First-principles data

InSc4GeC2 (P-6m2)
functional: r2SCAN meta-GGA
energy of formation: -0.76 eV/atom

Sn2GeSiO8 (C2/m)
functional: DFT-LDA
energy of formation: -2.20 eV/atom

AuCo2Si2 (P4/mbm)
functional: LAK
remark: doubtful: it includes the strain energy of another functional's geometry
energy of formation: 0.03 eV/atom

Al2In4As3Sb3 (P3m1)
functional: vdW-DF3-opt2
remark: doubtful: it includes the strain energy of another functional's geometry
energy of formation: -0.13 eV/atom

TaW3 (Pmm2)
functional: r2SCAN meta-GGA
energy of formation: 0.09 eV/atom

CdPd5P (P4/mmm)
functional: optB88-vdW
energy of formation: -0.42 eV/atom

WZr4 (I4/m)
functional: r2SCAN+rVV10
energy of formation: 0.08 eV/atom

Ru3Ir (Pm-3m)
functional: PET-OMat-S (machine-learned potential)
energy of formation: 0.03 eV/atom

Al2S2Se (Immm)
functional: optB88-vdW
energy of formation: -1.05 eV/atom

Ti2HfO (Cmmm)
functional: DFT (PBEsol)
energy of formation: -1.54 eV/atom

CaPd2PSi (I4mm)
functional: DFT-LDA
remark: doubtful: it includes the strain energy of another functional's geometry
energy of formation: -0.92 eV/atom

Al3Cu6SrBa2 (C2/m)
functional: DFT (PBEsol)
energy of formation: -0.19 eV/atom

MnAuRhTa (I-4m2)
functional: r2SCAN meta-GGA
energy of formation: -0.31 eV/atom

Al2CuAg (I-4m2)
functional: PET-OMat-S (machine-learned potential)
energy of formation: -0.06 eV/atom

Ga2SeI4 (I4/mmm)
functional: PET-OMAD-S (machine-learned potential)
energy of formation: -0.25 eV/atom

Ni3Nb (Pm-3n)
functional: LAK
remark: doubtful: it includes the strain energy of another functional's geometry
energy of formation: -0.05 eV/atom
expt.: Ni3Nb (Pmmn): formation enthalpy -130 kJ/mol (give or take 0.049, by calorimetry)

AuNi (Pm-3m)
functional: MACE-MPA-0 (machine-learned potential)
energy of formation: 0.12 eV/atom

VW2NbC4 (Cmm2)
functional: DFT (PBEsol)
energy of formation: -0.18 eV/atom

LaAu2AgZn2 (P-3m1)
functional: MACE-MPA-0 (machine-learned potential)
energy of formation: -0.48 eV/atom

BiHgOTe (C2)
functional: DFT (PBEsol)
energy of formation: -0.57 eV/atom

CaZnGa2 (Cmcm)
functional: SevenNet-0 (machine-learned potential)
energy of formation: -0.40 eV/atom

Sn4ZnTe5 (I4)
functional: DFT-LDA
remark: doubtful: it includes the strain energy of another functional's geometry
energy of formation: -0.23 eV/atom

Ta2AsPO10 (P-4m2)
functional: r2SCAN meta-GGA
energy of formation: -2.49 eV/atom

LiNbRhTl (F-43m)
functional: MS1
energy of formation: -0.27 eV/atom